Computed values

compound, space group, case, measured, method, remark, result
AlB₂N₃, "Cmc2₁, no. 36", at a pressure of 4 GPa, -, r²SCAN, -, a-axis length 2.711 Å; cell parameter along the b axis 14.57 Å; unit-cell parameter c 4.337 Å; ρ_calc 3.515 g cm⁻³; mean nearest-neighbour distance 1.604 Å; shortest bond length from Al to its first coordination sphere 1.807 Å
Na2LiAsO4, P-6m2, -, -, SevenNet-l3i5 (machine-learned potential), without LO-TO splitting, highest phonon wavenumber at q = 0 (without LO–TO splitting) 884 1/cm
GeSi₅N₈, "Pm, no. 6", under biaxial strain of +1% in the (010) plane, -, PET-OMat-S (machine-learned potential), -, E(ε) − E(0) 3.458 meV per atom; mean in-plane normal stress in the tension-positive convention 4.947 GPa
Pb2TiHfO6, I4mm, -, -, PBEsol, without LO-TO splitting, highest phonon wavenumber at q = 0 (without LO–TO splitting) 813 1/cm
Na₂BiSbO₄, "P1, no. 1", -, -, LAK, doubtful: it includes the strain energy of another functional's geometry, relative energy vs. the C2 ordering with 100% heteroatomic pairs 8.663 meV per atom
In5ScN6, P31m, on the lattice of In5AlN6, -, r²SCAN, -, electron effective mass 0.17 m₀
aluminum nitride, "P6̄m2, no. 187", -, -, LDA (VWN), doubtful: it includes the strain energy of another functional's geometry, energy difference ΔE with respect to the wurtzite phase 782.2 meV per atom
GaAl₄As₅, "R3m, no. 160", +1.2% uniaxial deformation along [0001], -, GFN1-xTB (tight binding), -, mean atomic volume 22.3 Å^3/atom
TiSiO4, Cmmm, +1.5% biaxial strain in the (001) plane, -, GW (G0W0 from PBE), -, theoretical lowest direct bandgap 2.767 eV
HfZrGe₂O₈, "I4̄, no. 82", under biaxial strain of -1% in the (001) plane, -, PBE, doubtful, hole effective mass mh* harmonically averaged over directions 1.481 m₀
YSc₂N₃, "P3̄m1, no. 164", +0.8% uniaxial deformation along [11̄00], -, PET-OMAD-S+D3(BJ) (machine-learned potential), without LO-TO splitting, highest phonon wavenumber at q = 0 (without LO–TO splitting) 646 1/cm
alpha-gallium oxide, "R3̄c, no. 167", "+2% strain along [0001], no Poisson relaxation", -, GLLB-SC, -, hole effective mass mh* harmonically averaged over directions 1.503 m₀
Sn4S7Se, Cm, +1.5% biaxial strain in the (100) plane, -, PBE+D3(BJ), -, a-axis length 13.20 Å; cell parameter along the b axis 3.746 Å; unit-cell parameter c 12.96 Å; ρ_calc 4.627 g cm⁻³; mean nearest-neighbour distance 2.605 Å; shortest bond length from Se to its first coordination sphere 2.708 Å
Zn₃Bi₂S₂Cl₈, "C2/m, no. 12", under biaxial strain of -0.5% in the (001) plane, -, PBE+D3(BJ), -, largest Bi–ligand distance in the first coordination shell 3.063 Å; (001) out-of-plane strain 0.447 %
alpha-cristobalite SiO2, P41212, at 6 GPa, "SiO2 (P41212) at ambient pressure: volume = 14.27 Å³/atom (296 K, diffraction)", PBE, -, mean atomic volume 11.4 Å^3/atom
Ca₃Cu₂O₄Cl₂, "I4/mmm, no. 139", +1.2% uniaxial deformation along [001], -, PBE, -, mean atomic volume 15.2 Å^3/atom
Ta₅NbN₆, "Cm, no. 8", "biaxially strained by +1% in the (010) plane, cell otherwise fixed", -, r²SCAN, -, DOS near EF (about ±0.4 eV) 0.104 states/eV per atom; E(ε) − E(0) 5.092 meV per atom; mean in-plane normal stress in the tension-positive convention 7.395 GPa
WMo3S8, Imm2, "-3% uniaxial strain along [001], other dimensions held", -, rev-vdW-DF2, -, E(ε) − E(0) 12.59 meV per atom; axial stress under uniaxial loading (tensile positive) -7.522 GPa
SrPbZrTiO₆, "P4mm, no. 99", -3% uniaxial deformation along [001], -, MACE-MPA-0 (machine-learned potential), -, E(ε) − E(0) 3.639 meV per atom; axial stress under uniaxial loading (tensile positive) -3.189 GPa
face-centered cubic actinium, -, -, -, PBEsol, -, bulk modulus B0 26 GPa
Sb₂Se₂Te, "R3̄m, no. 166", under biaxial strain of +2% in the (0001) plane, -, PBE+D3(BJ), without LO-TO splitting, highest phonon wavenumber at q = 0 (without LO–TO splitting) 184 1/cm
AlBPSb, "R3m, no. 160", -, -, PBE+D3(BJ), -, theoretical electronic band gap 0.71 eV
InAl₅N₆, "P3m1, no. 156", in the InGa₅N₆ lattice, -, r²SCAN, -, hole effective mass mh* harmonically averaged over directions 0.775 m₀
ZrTi₂N₂O, "I4mm, no. 107", -, -, PBEsol, -, heat of formation -2.07 eV/atom